Simulation summary

| compound | space group | system | functional | remark | top zone-centre optical mode [cm⁻¹] | observed |
|---|---|---|---|---|---|---|
| C16H30Si2 | P-1 | under 2 GPa | HSE06+D3(BJ) | without LO-TO splitting | 3187 | - |
| palladium(II) sulfide | P6_3/mmc | biaxial ε_∥ = +2%, (0001) plane | DFT (PBEsol) | without LO-TO splitting | 214 | unstrained PdS (tetragonal PdS, P42/m): highest zone-centre phonon = 400.1 cm⁻¹ (ceramic, 10 K, Raman scattering) |